First-principles data

In experiments on GeS0.5Se0.5 (alloy, Pnma), the ionisation energy is 5.6 eV (XPS). HSE06@PBE predicts that a 2D sheet of ordered GeS0.5Se0.5 in Pmc2_1 (2-layer) (remark: doubtful) has a valence band maximum below the vacuum level of 5.05 eV.